First-principles data

ScAgO2 (P63/mmc) / DFT-HSE06 / theoretical smallest direct gap 4.22 eV
HfLi2Cl6 (R-3) / DFT-HSE06 / theoretical smallest direct gap 5.63 eV
NbS2Cl2 (C2/m) / DFT-HSE06 / theoretical smallest direct gap 2.33 eV
ScLaO3 (R3c) / DFT-HSE06 / theoretical smallest direct gap 5.87 eV; vs lab value: ScLaO3 (Pnma): band gap = 6.0 eV (onset of optical conductivity)